Calculated properties

Q: What does SevenNet-l3i5 (machine-learned potential) give for CdHg3Zn3Te7 in R3m (+1.2% biaxial strain in the (0001) plane)?
A: The volume is 34 Å³/atom.

Task: estimate the PET-OMat-S (machine-learned potential) result for AgTi in I4₁/amd.
Answer: volume 17 Å³/atom
Experiment gives AgTi (P4/mmm) a volume of 17.17 Å³/atom (diffraction).